First-principles data

A neutral In-on-Cu antisite (site 1 of 4) in Cu8In3Sn in P3m1 (36-atom cell) was studied in DFT-HSE06, where its electronic density of states near the Fermi level (within about 0.4 eV) equals 0.211 states/eV per atom.
B1 Br1 Cl4 Sc4(010) surface in C2/m (3.6 Å thick film) was studied in vdW-DF3-opt2, where its electron affinity equals 3.2 eV.
Within r²SCAN+rVV10, ordered KHf0.5Zr0.5O3 in Cm (remark: doubtful: it includes the strain energy of another functional's geometry) is found to have an E_f of -2.9 eV/atom.
Within mBEEF, Hf1 S2 Se1 Ta1 Te5 Ti2 in Pm (remark: doubtful: it includes the strain energy of another functional's geometry) is found to have an E_mix (ref. Hf3TaS2Te5Se and Ti3TaS2Te5Se, both Pm) of -15.54 meV atom⁻¹.
Ni4 P2 Yb1(001) surface in P42/mnm (7.1 Å thick film) was studied in DFT-r2SCAN (remark: doubtful), where its electronic density of states near the Fermi level (within about 0.2 eV) equals 1.232 states/eV per atom.
Within rev-vdW-DF2, Hg replacing Ga (Hg_Ga) in ordered In0.75Ga0.25Se in Pmm2 (1/4 substitution) (remark: doubtful: the moment doesn't fit the electron count, so bands are partly filled on this k-mesh) is found to have a cell spin magnetic moment of 0.547 Bohr magnetons and a maximum spin magnetic moment on a single atom of 0.031 Bohr magnetons.
Within DFT-r2SCAN, AlSb (aluminium antimonide) in P42/mnm is found to have a mean atomic volume of 31 Å^3/atom. In the lab, AlSb (F-43m) shows a volume of 28.86 Å³/atom (diffraction).
ordered Cd0.5Zn0.5S(110) surface in Pmn21 (3.4 Å thick film) was studied in DFT-PBEsol, where its specific surface energy equals 0.3 J/m².